Calculated properties

ordered Cd0.5Hg0.5Se0.5Te0.5 (Pmm2), (001)-plane biaxial strain: -3% by revPBE+D3(BJ) → E(ε) − E(0) 6.061 meV per atom, avg. in-plane stress (+ = tension) -1.048 GPa
lanthanum orthoniobate (LaNbO4) (P2/c) by r²SCAN → elastic-constant Debye temperature T_D 431.1 K
ordered Hf0.5Zr0.5S2 (P2/m), +4.5% shear, axes [010] and [100] by GW (G0W0@PBE) → computed VBM–CBM gap 1.50 eV
NbPtS4 (P2/m), at 1 GPa by GFN1-xTB (tight binding) → average DOS within approximately ±0.2 eV of the Fermi level 0.879 states/eV per atom
ordered Ge0.125Si0.875 (I-42m), (001)-plane biaxial strain: -1% by GGA-PBE → cell volume per atom 20.6 Å³/atom
ordered Ga0.5Al0.5As (Pmn2_1) by LDA → cell volume per atom 22.3 Å³/atom
B1 lithium chloride by GGA-PBEsol → static k value 11.4 [measured: static permittivity 11.05 (NaCl type)]
indium mononitride (InN) by GGA-PBEsol → G_H 53.92 GPa, Young's modulus (Voigt–Reuss–Hill average) 142.9 GPa, elastic constant C11 214.8 GPa, elastic constant C12 107.2 GPa, elastic constant C13 88.90 GPa, elastic constant C33 222.4 GPa [measured: C12 104 GPa (wurtzite, 300 K); InN (P63mc): C11 225 GPa (film, grazing-incidence inelastic x-ray scattering), C13 108 GPa (film, grazing-incidence inelastic x-ray scattering), C33 265 GPa (film, grazing-incidence inelastic x-ray scattering)]
Co2PdTi (P4mm) by GGA-PBE → net magnetic moment μ 0.88 μB per atom
NiSn2Zn (P-3m1), (0001)-plane biaxial strain: -3% by r²SCAN → cell volume per atom 18.3 Å³/atom
CdCu (Pm-3m), (001)-plane biaxial strain: +0.5% by optB88-vdW → cell volume per atom 16.4 Å³/atom
ordered In0.6Al0.4As (R3m) by r²SCAN → length of lattice vector a 4.194 Å, c-axis lattice parameter 51.52 Å, theoretical density 4.906 g/cm^3, mean nearest-neighbor separation 2.538 Å, shortest As–neighbor distance in the first coordination shell 2.447 Å, maximum distance from As to its first-shell neighbors 2.650 Å
ordered Sr0.5Ca0.5TiO3 (I-42m), P = 6 GPa by GGA-PBEsol → cell volume per atom 11.0 Å³/atom
Ga2AlP2As (P3m1), +2% uniaxial strain along [1-100] by GFN1-xTB (tight binding) → E(ε) − E(0) 2.498 meV per atom, tension-positive uniaxial stress 1.824 GPa
CdMgO6Zn4 (P2/m), (001)-plane biaxial strain: -0.8% by MACE-MPA-0 (machine-learned potential) → cell volume per atom 10.6 Å³/atom
tantalum monophosphide (TaP) (I4_1md), uniaxial [100] strain of -4.5%, laterally clamped by GGA-PBEsol → mean nearest-neighbor separation 2.474 Å, shortest Ta–neighbor distance in the first coordination shell 2.470 Å, maximum distance from Ta to its first-shell neighbors 2.490 Å
SiGe7 (P-43m) by HSE06 (remark: doubtful: the step to a band edge, which was taken from another method's bands, may not hold here) → computed VBM–CBM gap 0.78 eV
silicon(IV) oxide (SiO2) (Cmcm) by r²SCAN → cell volume per atom 18.6 Å³/atom [measured: SiO2 (P3221): volume 12.56 Å³/atom (298 K, diffraction)]
Ba2O6SnTi (P4/mmm) by r²SCAN (remark: doubtful) → average electron effective mass 0.73 m_0
TaS2, sheet, +2% biaxial strain in its plane by GGA-PBEsol → lowest Γ-point phonon frequency excluding acoustic modes (imaginary reported as negative) 214.9 cm^-1
FeGeO3 (C2/c), -1.5% biaxial strain in the (001) plane by GGA-PBE → length of lattice vector a 10.35 Å, unit-cell edge length b 8.954 Å, c-axis lattice parameter 5.280 Å, theoretical density 4.965 g/cm^3, mean nearest-neighbor separation 1.828 Å, shortest Fe–neighbor distance in the first coordination shell 1.965 Å [measured: FeGeO3 (C2/c): a = 9.787, b = 9.132, c = 5.195 Å (powder, X-ray diffraction, on the paper's own axes)]
B3C3MoNb5 (P3m1), P = 7.5 GPa by GGA-PBE → cell volume per atom 11.3 Å³/atom
ordered In0.5Ga0.5N (P3m1) by PET-OMat-S (machine-learned potential) → ΔE_f -0.17 eV per atom
O6Pb2SnTi (P4mm) by WC → direction-averaged hole mass m_h (harmonic mean) 0.651 m_0
hexagonal tantalum diboride by SCAN (remark: doubtful: it includes the strain energy of another functional's geometry) → ΔE_f -0.60 eV per atom [measured: formation enthalpy -209.2 kJ/mol (hexagonal, 298 K)]
N3TaW2 (P-3m1), P = 9 GPa by GGA-PBE → average DOS within approximately ±0.2 eV of the Fermi level 0.486 states/eV per atom
Heusler InMgNi2 (Fm-3m) by AM05 → DOS at the Fermi level 0.568 states/eV per atom, Fermi-surface average of v_F 6.130 10⁵ m/s
BiSb3Te6, isolated sheet, +2% equibiaxial in-plane strain by GGA-PBEsol → mean nearest-neighbor separation 3.025 Å, thickness d from the bottommost to the topmost atom 7.258 Å, shortest Te–neighbor distance in the first coordination shell 2.957 Å, maximum distance from Te to its first-shell neighbors 3.212 Å
AgAu (P-6m2) by SCAN (remark: doubtful: it includes the strain energy of another functional's geometry) → ΔE_f -0.05 eV per atom [measured: Ag0.5Au0.5 (alloy, Fm-3m): formation enthalpy -0.95 kcal/mol, or -0.0412 eV/atom (solid solution)]
Au2PbS3 (Cc), +0.5% uniaxial strain along [010] by PBE+D3 → average electron effective mass 0.35 m_0
As2PbSi (R3m) by PBE+D3(BJ) → average DOS within approximately ±0.2 eV of the Fermi level 0.154 states/eV per atom, Fermi-surface average of v_F 3.736 10⁵ m/s
AlB2N3 (I-4m2) by PBEsol0 → computed direct band gap 5.624 eV